Calculated properties

We ran r2SCAN+rVV10 on β-Cu2HgI4 (I-42m) and found that its volume is 32.1 Å³ per atom. In experiments on it, the volume is 32.45 Å³/atom (diffraction).

We ran r²SCAN on InZrS$_2$ (P$\bar{3}$m1, No. 164) and found that its width of the clear window above the lowest plasmon is 0.00 eV, its width of the hyperbolic range of photon energy is 0.00 eV, its chroma C* is 22, its lightness L* is 57, its redness a* is -4 and its yellowness b* is -21.